EDIP (force field) run on wurtzite SiC, (0001)-plane biaxial strain: +1% finished: mean atomic volume = 11 Å³ per atom [measured: unstrained SiC (P63mc): volume 10.34 Å³/atom (diffraction)]